Simulation summary

At the DFT (r2SCAN) level, MgMn2Rh4Hg2H [I4/mmm] shows a formation enthalpy of -0.3 eV/atom.
At the DFT (r2SCAN) level, the Mg6Rh5Au (100) surface [Cmmm] shows a vacuum work function of 4.2 eV.
According to r2SCAN+rVV10, without spin-orbit coupling, at 300 K, Ac3CuSiSe7 [P6_3] has an electron DOS mass of 1.15 m0 and a hole density-of-states effective mass of 3.13 m0.
According to r2SCAN+rVV10, for its lowest face, Cs3Nb9Sb7 [Amm2] has a surface energy γ of 0.11 J/m2 and a workfunction ϕ of 2.03 eV.
In the lab, As4Se3S3 (amorphous) shows an optical gap of 2.0 eV. According to G0W0 with spin-orbit coupling, As4Se3S3 [Cm] has a calculated band-gap energy of 1.3 eV.
According to hybrid DFT (HSE06), Sb2P3N7 [P-42_1m] has a calculated E_g (direct) of 2.69 eV and a calculated SOC-corrected band gap of 2.27 eV.
According to r2SCAN+U, CrAsO3 [Pnma] has a mean atomic volume of 11 A^3/atom.
At the DFT (r2SCAN) level, the LiZr2O3 (11-20) surface [P6_3/mcm] shows a vacuum work function of 3.3 eV.
At the r2SCAN+D4 level, ZrPo3 [P2_1/m] shows an energy per unit area required to peel a layer from the bulk of 18.9 meV/Å^2 and an E_exf (no vdW term) of 7.8 meV/Å^2.
According to hybrid DFT (HSE06), Be2C [Fm-3m] has a calculated band-gap energy of 1.9 eV.
According to DFT (r2SCAN), B5CN4 [Pmma] has a ρ_calc of 3.36 g/cm3, an E_hull (compound itself excluded from the hull) of 133 meV atom⁻¹, an E_coh of 6.76 eV/atom and a N(E_F) of 0.03 per eV per atom.
At the DFT (r2SCAN) level, Y2Si2Sb [R-3m] shows a magnetic moment of 0.0 μ_B/atom.
According to r2SCAN+U, Al2WO6 [P321] has a mean atomic volume of 10 A^3/atom.
According to DFT (r2SCAN), Sn5Te6 [C2/m] has a mean atomic volume of 33 A^3/atom.
According to DFT (r2SCAN), CeY2Nb3O12 [C2/c] has a mean atomic volume of 13 A^3/atom.
According to r2SCAN+U, NiAl5O9 [Cc] has an elastic shear modulus of 144 GPa and a Young's modulus (Y) of 361 GPa.
Experiment gives GaAl3O6 (alloy, R-3c) a band gap of 7.88 eV (film, XPS energy-loss onset). According to hybrid DFT (HSE06), GaAl3O6 [Pc] has a calculated band-gap energy of 6.9 eV.
At the DFT (r2SCAN) level, the Pd6Au3H (201) surface [Pmmn] shows a surface energy per unit area of 1.4 J/m2.
At the DFT (r2SCAN) level, MgZn2In4Al3SnSbN12 [P1] shows a formation enthalpy of -0.5 eV/atom.
At the hybrid DFT (HSE06) level, Sr3TeO6 [P2_1/c] shows a calculated band-gap energy of 5.2 eV.
At the DFT (r2SCAN) level, Sr2Zn2SnSi [Pmmn] shows a compression modulus of 48 GPa.
At the DFT (r2SCAN) level, ThCo3 [Cmcm] shows a ρ_calc of 10.52 g/cm3, an E_hull (compound itself excluded from the hull) of 161 meV atom⁻¹, an E_coh of 4.97 eV/atom and a N(E_F) of 0.73 per eV per atom.
At the DFT (r2SCAN) level, Ba6Ag5 [Immm] shows an elastic shear modulus of 10 GPa and a Young's modulus (Y) of 26 GPa.
At the DFT (r2SCAN) level, the (100) surface of B4AsP3 [Pmn21] shows a surface energy per unit area of 1.6 J/m2.